DFT results

Compound  Space group  System  Method  Remark  Result  experimental value
Pd4P  I41/a  -  r2SCAN+rVV10  -  computed energy band gap 0.00 eV  -
BaCaMg2P2H2  Imma  -  HSE06  -  E_f -0.86 eV atom⁻¹  -
zinc blende BiGa  -  -  HSE06  -  computed energy band gap 0.00 eV  -
monoclinic Ag2PtRhBa8  P2/m  neutral rhodium on the silver site (RhAg), 24 atoms per supercell  r2SCAN  -  average outward movement of the atoms coordinating the defect site -0.225 Å; largest host-atom relaxation distance 0.265 Å  -
CoAl2TeO8  Cmmm  (010) surface, 9.5 Å film  HSE12s  -  electron affinity 8.09 eV  -
hexagonal Sn2Al3CoZr3(10-10)  P-62m  12.1 Å thin film  PBEsol  -  surface energy per unit area 1.21 J m-2  -
tetragonal GaNi2Si  P4/mmm  -  HSE06  doubtful: it includes the strain energy of another functional's geometry  E_f -0.45 eV atom⁻¹  -
orthorhombic CuBa2O3  Immm  yttrium substitutional on barium (YBa), site fraction 1/10  PBEsol  doubtful: a missing or small moment may come from starting with too little spin, or none  energy of substitution -1.83 eV  -
face-centered cubic Zr  -  substitutional tungsten (WZr), site fraction 1/27  AM05  doubtful: it includes the strain energy of another functional's geometry  energy of substitution 1.31 eV  -
tetragonal MgB2S4(100)  I4/m  13.5 Å thin film  HSE06  -  computed direct gap Eg,dir 3.342 eV  -
CrHfCN  Cm  neutral N vacancy, 32-atom cell  r2SCAN+rVV10  doubtful: the moment doesn't fit the electron count, so bands are partly filled on this k-mesh  total spin moment per cell 0.749 Bohr magnetons; maximum local spin moment 2.420 Bohr magnetons  -
orthorhombic MoUC2(100)  Pnma  11.2 Å thin film  SCAN+rVV10  -  work function Φ 3.84 eV  -
Li2AgVS3Se  Cm  -  TASK  -  electron effective mass 3.29 m_0  -
ZrTi2C3  I4/mmm  (110) surface, 4.4 Å film  r2SCAN  -  computed energy band gap 0.00 eV  -
cubic AlCuIrTi(110)  F-43m  8.5 Å thin film  r2SCAN  -  work function Φ 4.38 eV  -
Mg5Ag6Al  C2/m  Sn substituting for Mg (site 3 of 3), 1 in 10  r2SCAN+SOC  doubtful: it includes the strain energy of another functional's geometry  energy of substitution 0.63 eV  -
trigonal MoTaSi2C4(11-20)  P3m1  4.7 Å thin film  r2SCAN  -  average DOS within approximately ±0.2 eV of the Fermi level 0.248 states/eV per atom  -
cubic MoSc15N16  Im-3m  -  HSE06  -  average DOS within approximately ±0.4 eV of the Fermi level 0.193 states/eV per atom  -
AlTa2C MAX phase  P63/mmc  copper substitutional on aluminum (CuAl), site fraction 1/8  LDA  -  average DOS within approximately ±0.4 eV of the Fermi level 0.353 states/eV per atom  -
monoclinic Nb2Y2C3(110)  C2/m  9.7 Å thin film  HSE06  -  computed energy band gap 0.00 eV  -
tetragonal ZnNi12Cr3  P4/mmm  -  LDA  -  average DOS within approximately ±0.4 eV of the Fermi level 1.251 states/eV per atom; spin polarization ratio near the Fermi energy 51.19 %; maximum local spin moment 2.043 Bohr magnetons  -
orthorhombic LiH2AsOF6  Imma  silver substitutional on lithium (AgLi), site fraction 1/4  HSE06  -  computed largest gap near EF 4.891 eV; computed occupied-unoccupied gap 4.891 eV  -
orthorhombic SrBa3O4  Cmmm  sulfur substitutional on oxygen (SO) (next to 4 Ba and 2 Sr), 12.5% S-doped  HSE06  -  computed largest gap near EF 3.422 eV; computed occupied-unoccupied gap 3.422 eV  -
trigonal ZnMg2As2  P3m1  gold substitutional on magnesium (AuMg) (6-fold site), site fraction 1/12  r2SCAN  -  lattice parameter a 4.145 Å; length of lattice vector c 6.814 Å; average distance from the dopant site to its 6 nearest neighbors 2.643 Å; relative variation of the volume per atom 1.600 %  -
Heusler Ni2MgSb  -  silver substitutional on nickel (AgNi), site fraction 1/16  r2SCAN+rVV10  -  average DOS within approximately ±0.4 eV of the Fermi level 0.421 states/eV per atom  -
monoclinic AlIn4P4Sb  Cm  neutral missing indium atom (VIn) (site 2 of 4), 30 atoms per supercell  PBEsol  doubtful: the moment doesn't fit the electron count, so bands are partly filled on this k-mesh  total spin moment per cell 0.778 Bohr magnetons; maximum local spin moment 0.140 Bohr magnetons  -
LaPdSn  Pnma  (001) surface, 7.9 Å film  r2SCAN+SOC  -  average DOS within approximately ±0.2 eV of the Fermi level 0.644 states/eV per atom  -
trigonal Al2LaBaGe2(11-20)  P-3m1  8.6 Å thin film  r2SCAN  -  surface energy per unit area 0.87 J m-2  -
B6P5As  Cm  S substituting for P (site 2 of 5), 1 in 10  PET-MAD-S 1.6 (machine-learned potential)  -  energy of substitution 0.61 eV  -
hexagonal Ta4CaO11  P6322  sulfur substitutional on oxygen (SO) (site 3 of 3), site fraction 1/22  revPBE0  -  computed largest gap near EF 4.454 eV; computed occupied-unoccupied gap 4.454 eV  undoped Ta4CaO11 (P6322): band gap = 4.4 eV (powder)
hexagonal InTi4MgN2(11-20)  P-6m2  7.6 Å thin film  HSE06  -  average DOS within approximately ±0.2 eV of the Fermi level 0.494 states/eV per atom  -
monoclinic Co4Nb3TaP4  Pm  -  r2SCAN  -  E_f -0.87 eV atom⁻¹  -